Calculated properties

Compound & Symmetry & Case & Method & Volume per atom [Å^3/atom] & measured \\
\hline
SrPbHf2O6 & I-42m & - & MACE-MPA-0 (machine-learned potential) & 14.1 & - \\
wurtzite GaP & P63mc & - & PET-MAD-S 1.6 (machine-learned potential) & 20.2 & GaP (F-43m): volume 20.24 Å³/atom (diffraction) \\
Ti3ZrSi8 & Amm2 & -0.75% axial strain in the [100] direction & r2SCAN & 14.8 & - \\
ZnHgTe2 & P-4m2 & - & MACE-MPA-0 (machine-learned potential) & 33.3 & - \\
cubic TiCaO3 & - & - & SevenNet-l3i5+D3(BJ) (machine-learned potential) & 11.5 & TiCaO3 (Pnma): volume 11.17 Å³/atom (298 K, diffraction) \\
Sn2AlLiP4 & I-4 & pressurized to 6 GPa & PET-OMat-S (machine-learned potential) & 21.3 & - \\
Co9NbTa2 & P-3m1 & (10-10) plane strained biaxially by +1% & PET-MAD-S 1.6 (machine-learned potential) & 11.8 & - \\
GeBiSbS4 & I-4m2 & - & PBE & 24.2 & - \\